First-principles data

Compound; Space group; Method; Result; lab value
TiO2; Pnma; HSE06; calculated least direct gap 4.96 eV; TiO2 (anatase, I41/amd): smallest direct gap = 3.98 eV (experiment quoted from earlier work)
HfAlC; P6₃/mmc; r2SCAN; calculated band gap 0.00 eV; -